CdPPt₅ in P4/mmm / hybrid DFT (HSE06) (remark: without LO-TO splitting) / highest-frequency Γ mode without LO–TO splitting: 328 cm⁻¹
P₂ScZr in P4/mmm / SevenNet-0 (machine-learned potential) / volume per atom: 18.6 A^3/atom
akimotoite (magnesium metasilicate), -0.75% uniaxial strain along [1-100] / DFT (r2SCAN) / computed Eg (direct): 7.285 eV; vs experiment: unstrained MgSiO3 (enstatite, Pbca): band gap 8.8 eV (300 K, normal-incidence specular reflectance)
S₃ScY in R3c / r2SCAN+D3(BJ)-ATM / computed E_gap: 2.33 eV
Au₃LiY₄ in P4/mmm / vdW-DF2 / formation enthalpy: -0.65 eV/atom
GeC in P42/mnm / DFT (r2SCAN) / lowest Γ-point phonon frequency excluding acoustic modes (imaginary reported as negative): 77.36 cm⁻¹ / average κL at 300 K: 203.2 W/m·K / lattice thermal conductivity perpendicular to the c axis at 300 K: 179.3 W/m·K / lattice contribution to the c-axis thermal conductivity at 300 K: 251.0 W/m·K / directionally averaged lattice thermal conductivity at 300 K without isotope scattering: 311.2 W/m·K
lanthanum fluoride selenide (LaSeF) in P6̄m2 / B3PW91 / computed Eg (direct): 2.605 eV; vs experiment: LaSeF (P4/nmm): band gap 2.2 eV
AgHf in Pmma / hybrid DFT (HSE06) / density of states within about 0.2 eV of the Fermi energy: 0.781 states/eV per atom / mean Fermi velocity ⟨vF⟩: 4.178 10⁵ m/s